First-principles data

According to DFT-LDA, Na3Li5O4 (space group P-43m) has a ΔE_f of -1.77 eV per atom.
According to DFT-LDA, B1 cesium iodide (remark: without LO-TO splitting) has a highest-frequency Γ mode without LO–TO splitting of 72 cm⁻¹. Measurements on CsI (Pm-3m) find a highest zone-centre phonon of 63.7 cm⁻¹ (give or take 1.7).
According to optB88-vdW, Si1 W1 (space group Pm-3m) has a theoretical energy gap of 0.00 eV.
According to DFT-LDA, TiSiC2 (space group P-4m2) has a bulk modulus of 200 GPa.